1. TiWAl6 [C2/m, #12]: LDA (VWN) density of states within about 0.2 eV of the Fermi level 0.240 states/eV per atom
2. MnSe5F [P1, #1]: r²SCAN+rVV10 density of states within about 0.2 eV of the Fermi level 0.174 states/eV per atom, spin polarisation near the Fermi level 27.83 %, largest spin moment on one atom 4.396 μB
3. TlGaSTe [P3m1, #156]: vdW-DF-C09 density of states within about 0.2 eV of the Fermi level 0.131 states/eV per atom
4. Co2Pd2Pt [I4mm, #107], keeping the Co2Pd2Ni lattice: LDA density of states within about 0.2 eV of the Fermi level 1.160 states/eV per atom, spin polarisation near the Fermi level -13.35 %, largest spin moment on one atom 1.693 μB, orbital moment of the most magnetic element 0.053 μB
5. ordered TiS1.5Te0.5 [P3m1, #156], 6 GPa: LDA+SOC density of states within about 0.2 eV of the Fermi level 0.386 states/eV per atom
6. Pd4AuAgSn4 [Pm]: r²SCAN+rVV10 density of states within about 0.2 eV of the Fermi level 0.320 states/eV per atom
7. YRh2P2 [P4/nmm], -2% uniaxial strain along [001]: PBEsol density of states within about 0.2 eV of the Fermi level 0.523 states/eV per atom, energy relative to the unstrained cell 3.648 meV/atom, uniaxial stress, positive in tension -3.610 GPa
8. MgLaNi2Sb2 [P-3m1, #164], keeping the MgLaNi2As2 lattice: AM05 density of states within about 0.2 eV of the Fermi level 0.479 states/eV per atom
9. ScV2 [P6/mmm, #191], ε_biax = +3% in the (0001) plane: rSCAN density of states within about 0.2 eV of the Fermi level 0.810 states/eV per atom, mean Fermi velocity 3.179 10⁵ m/s, energy relative to the unstrained cell 22.92 meV/atom, mean in-plane stress, positive in tension 7.160 GPa
10. Ta2MoGe2Si4 [C2]: MS2 density of states within about 0.2 eV of the Fermi level 0.305 states/eV per atom
11. Al4NP2Sb [Amm2]: LAK density of states within about 0.2 eV of the Fermi level 0.111 states/eV per atom
12. YFeIn [C2/m, #12], 4 GPa: r²SCAN density of states within about 0.2 eV of the Fermi level 0.675 states/eV per atom, spin polarisation near the Fermi level -13.80 %, largest spin moment on one atom 1.545 μB
13. Ni3Cu3Sn2 [Pmmm, #47]: rev-vdW-DF2 density of states within about 0.2 eV of the Fermi level 0.528 states/eV per atom
14. AlB2-type TaB2, keeping the MoB2 lattice: r²SCAN density of states within about 0.2 eV of the Fermi level 0.306 states/eV per atom, mean Fermi velocity 9.538 10⁵ m/s, shear modulus (Hill average) 221.7 GPa, Young's modulus (Hill average) 554.8 GPa, elastic constant C11 724.8 GPa, elastic constant C12 183.1 GPa [expt.: unstrained TaB2 (P6/mmm): shear modulus = 228 GPa (powder), Young's modulus = 551 GPa]
15. LaCoSn6 [P4/mmm, #123], 0.5 GPa: HSE06 density of states within about 0.2 eV of the Fermi level 0.558 states/eV per atom
16. LaCuGa3 [I4mm], -1% uniaxial strain along [110]: PBEsol density of states within about 0.2 eV of the Fermi level 0.293 states/eV per atom, energy relative to the unstrained cell 0.888 meV/atom